hexagonal lanthanum scandate (LaScO$_3$) [P$\bar{6}$m2], at 1.5 GPa / rev-vdW-DF2 / volume 18 Å³ per atom [experiment: LaScO3 (Pnma) at ambient pressure: volume = 13.31 Å³/atom (diffraction)]
TiMoN [I41md] / DFT (r2SCAN) / volume 12 Å³ per atom
antiperovskite Ti3InC [Pm-3m] / DFT (PBE) / volume 15 Å³ per atom
rhombohedral rubidium dichloroiodide (RbICl$_2$) [R$\bar{3}$m] / DFT (PBEsol) / volume 32 Å³ per atom
D022 NbAl3 [I4/mmm] / DFT (PBEsol) / volume 16 Å³ per atom
ferroelectric lithium tantalate [R3c] / DFT (PBEsol) / volume 11 Å³ per atom [experiment: volume = 10.56 Å³/atom (diffraction)]
3C-SiC [F-43m], -2% uniaxial strain along [110] / DFT (r2SCAN) / volume 10 Å³ per atom [experiment: unstrained SiC (F-43m): volume = 10.35 Å³/atom (diffraction)]
gallium arsenide (GaAs) / DFT (PBE) / volume 24 Å³ per atom [experiment: volume = 22.59 Å³/atom (diffraction)]
trigonal HfMoN [P3m1] / DFT (PBEsol) / volume 13 Å³ per atom
sphalerite (zinc sulfide), -3% uniaxial strain along [001] / DFT (LDA) / volume 18 Å³ per atom [experiment: unstrained ZnS (F-43m): volume = 19.78 Å³/atom (diffraction)]
rhombohedral magnesium germanium nitride (MgGeN$_2$) [R$\bar{3}$m] / PET-MAD-S 1.6+D3(BJ) (machine-learned potential) / volume 9 Å³ per atom
hexagonal diamond Si [P63/mmc], at 4 GPa / SCC-DFTB (tight binding) / volume 20 Å³ per atom [experiment: Si (Fd-3m) at ambient pressure: volume = 20.02 Å³/atom (diffraction)]
tetragonal Cd$_2$PbS$_3$ [I$\bar{4}$m2] / PBEsol+D3 / volume 27 Å³ per atom
rock-salt zirconium nitride, +1.5% uniaxial strain along [110] / vdW-DF2 / volume 13 Å³ per atom [experiment: unstrained ZrN (Fm-3m): volume = 11.99 Å³/atom (diffraction)]
cubic lithium (Li) [Fm$\bar{3}$m] / DFT (PBEsol) / volume 20 Å³ per atom [experiment: volume = 21.35 Å³/atom (diffraction)]
tetragonal B$_2$AsN [P$\bar{4}$m2] / DFT (LDA) / volume 9 Å³ per atom